r²SCAN predicts that cubic Y3GaO (space group Pm-3m) has a shear modulus of 52.9 GPa, an elastic modulus of 133 GPa, a transverse contraction ratio of 0.26, a density of 5.68 g/cc, a bulk modulus of elasticity of 91.0 GPa and a universal anisotropy of 0.04.
r²SCAN gives Sr3Cu2Si3 (space group Cmcm) an electron occupation of the 3d subshell per copper atom of 9.8, an occupied Cu 3d band center relative to the Fermi level of -3.06 eV, an electron occupation of the 3p subshell per silicon atom of 3.7 and an occupied Si 3p band center relative to the Fermi level of -1.94 eV.
r²SCAN predicts that monoclinic Ba2MgAg6In (space group C2/m) has a ⟨q_Bader⟩(Ba) of 1.31 e, a ⟨q_Bader⟩(Mg) of 1.36 e, a ⟨q_Bader⟩(Ag) of -0.65 e and a ⟨q_Bader⟩(In) of -0.06 e.
r²SCAN predicts that Y2Ag2Se3S (space group Cm) has a Pugh's ratio B/G of 2.12, a longitudinal speed of sound of 4.18 km/s, a transverse sound velocity of 2.25 km/s, an average acoustic velocity of 2.51 km/s, a Debye temperature (ΘD) of 260 K and a κph,min of 0.58 W m-1 K-1.
r²SCAN predicts that orthorhombic LaGa2Al (space group Cmcm) has a ⟨q_Bader⟩(La) of 1.36 e, a ⟨q_Bader⟩(Ga) of -0.84 e and a ⟨q_Bader⟩(Al) of 0.32 e.
r2SCAN+rVV10 gives K2HgPo2 (space group Ibam) an electron occupation of the 3p subshell per potassium atom of 6.0, an occupied K 3p band centre relative to the VBM of -14.11 eV, an electron occupation of the 5d subshell per mercury atom of 10, an occupied Hg 5d band centre relative to the VBM of -6.77 eV, an electron occupation of the 6p subshell per polonium atom of 5.0 and an occupied Po 6p band centre relative to the VBM of -1.22 eV.
r²SCAN gives tetragonal Mn2Fe2NiIrGa2 (space group P-4m2) a density of states at the Fermi level of 0.62 per eV per atom.
r2SCAN+rVV10 gives orthorhombic Ba2AgSb (space group Amm2) an electron occupation of the 5p subshell per antimony atom of 4.9 and an occupied Sb 5p band center relative to the Fermi level of -1.54 eV.
r²SCAN gives cubic perovskite rubidium lead fluoride a CBM effective mass of 0.68 m₀.
r²SCAN predicts that rhombohedral CoHf3S6 (space group R-3) has an abs(m_spin) on Co (SOC) of 1.82 Bohr magnetons and a total spin moment (SOC included) of 1.75 μB per formula unit.
r²SCAN gives monoclinic copper antimony disulfide (space group C2/c) a bulk modulus B0 of 32 GPa. When CuSbS2 (Pnma) is measured, the bulk modulus is 49 GPa (single crystal, synchrotron single-crystal XRD in neon).
r²SCAN gives orthorhombic Ba4AlNbO8 (space group Cmmm) a ⟨q_Bader⟩(Ba) of 1.54 e, a ⟨q_Bader⟩(Al) of 2.58 e, a ⟨q_Bader⟩(Nb) of 2.79 e and a ⟨q_Bader⟩(O) of -1.44 e.
r²SCAN gives triclinic Sc11Nb3O24 (space group P1) an electron effective mass for density of states calculations of 7.5 m₀, an effective conduction band density of states (300 K) of 5.1e+20 per cm³, a CB1–CB2 separation of 0.01 eV, a mh* of 3.7 m₀, a density of states effective mass of holes of 4.1 m₀ and a 300 K effective density of valence-band states NV of 2.1e+20 per cm³.
r²SCAN gives Y2NiIr3Ge4 (space group P-4m2) an enthalpy of formation of -0.77 eV/atom.
r²SCAN gives V5RhIr4 (space group P4/mmm) a resistivity × MFP, worst axis of 10.9 ×10⁻¹⁶ Ω m² and a spin polarization P of the electric current of 7 %.
r2SCAN+rVV10 gives La4CoPdI2 (space group P2/m) a mean atomic volume of 31.3 Å3/atom.
r2SCAN+U predicts that triclinic Ca3V10O25 (space group P1) has a mean atomic volume of 12.6 Å3/atom.
r²SCAN gives SrPtGeSi2 (space group I4mm) an electron occupation of the 3p subshell per silicon atom of 2.8 and an occupied Si 3p band center relative to the Fermi level of -3.92 eV.
r2SCAN+rVV10 gives orthorhombic LaVSb3 (space group Pbcm) a DOS(EF) (with SOC) of 0.42 per eV per atom.
r²SCAN predicts that Pd6Sn2Sb (space group P-62m) has an EFG tensor eigenvalue Vzz for Sn of 16.0 ×10²¹ V/m², an asymmetry parameter η of the Sn EFG tensor of 0.00, an EFG tensor eigenvalue Vzz for Sb of 11.3 ×10²¹ V/m², an asymmetry parameter η of the Sb EFG tensor of 0.00, a Sb quadrupolar coupling constant CQ (absolute value) of 148 MHz and a position of the highest-frequency peak in the antimony NQR spectrum of 44.5 MHz.
r2SCAN+rVV10 gives rhombohedral Cs5PtBi2 (space group R-3m) an EFG tensor eigenvalue Vzz for Bi of -13.0 ×10²¹ V/m², an asymmetry parameter η of the Bi EFG tensor of 0.00, a Bi quadrupolar coupling constant CQ (absolute value) of 133 MHz and a position of the highest-frequency peak in the bismuth NQR spectrum of 22.1 MHz.
r²SCAN gives tetragonal Ba2ZnIn3Al4 (space group P-4m2) a density of states at the Fermi level of 0.27 per eV per atom.
r2SCAN+rVV10 gives monoclinic La6Ag2ON (space group P21/c) an enthalpy of formation of -1.06 eV/atom.
r²SCAN gives monoclinic Mn2Pd3Au4 (space group C2/m) an orbital-resolved DOS at EF for Mn 3d (eV⁻¹ per Mn atom) of 0.18, an orbital-resolved DOS at EF for Pd 4d (eV⁻¹ per Pd atom) of 0.23 and an orbital-resolved DOS at EF for Au 5d (eV⁻¹ per Au atom) of 0.069.
r²SCAN predicts that orthorhombic Pd6Cu2Au (space group Fmmm) has an EFG tensor eigenvalue Vzz for Cu of -0.68 ×10²¹ V/m², an asymmetry parameter η of the Cu EFG tensor of 0.47, a Cu quadrupolar coupling constant CQ (absolute value) of 3.63 MHz and a position of the highest-frequency peak in the copper NQR spectrum of 1.88 MHz.
r²SCAN predicts that orthorhombic MgPt2AuO6 (space group Cmmm) has an avg. Bader vol. (Mg) of 5.3 Å3, an avg. Bader vol. (Pt) of 13.8 Å3, an avg. Bader vol. (Au) of 17.1 Å3 and an avg. Bader vol. (O) of 11.0 Å3.
r²SCAN predicts that Rh7B3 (space group P63mc) (remark: metallic, and in good metals electrons carry most of the heat) has a Pugh's ratio B/G of 3.76, a longitudinal speed of sound of 5.69 km/s, a transverse sound velocity of 2.52 km/s, an average acoustic velocity of 2.85 km/s, a Debye temperature (ΘD) of 375 K and a κph,min of 1.2 W m-1 K-1.
r²SCAN gives K3Y2RhO6 (space group C2/m) an energy separation ΔE to the next valence band of 0.01 eV.
r2SCAN+U shifted to the HSE06 gap predicts that triclinic Ca2MnSbO6 (space group P-1) has a calculated blueshift of the absorption onset from the bandgap of 0.42 eV, an energy at which direct absorption first reaches 10 per micrometre of 3.07 eV, a direct optical absorption coefficient α at λ = 589 nm of 0.00 per μm and an ideal solar cell efficiency for a 0.5 μm thick absorber with direct absorption only of 5.7 %.
r2SCAN+rVV10 predicts that monoclinic C16H12CdN6S4 (space group P21/c) has a me* along a of 3.0 m₀.
r²SCAN gives Ba3MgGeN4 (space group Pnna) a pressure coefficient of the band gap dE_g/dP of 54.7 meV/GPa, a calculated band-gap deformation potential dE_g/d ln V of -3.84 eV, a calculated dE_g^dir/d ln V of -3.38 eV and a bulk modulus of elasticity of 70.2 GPa.
r2SCAN+rVV10 predicts that Zn4MnTe5 (space group I-4) has an enthalpy of formation of -0.53 eV/atom.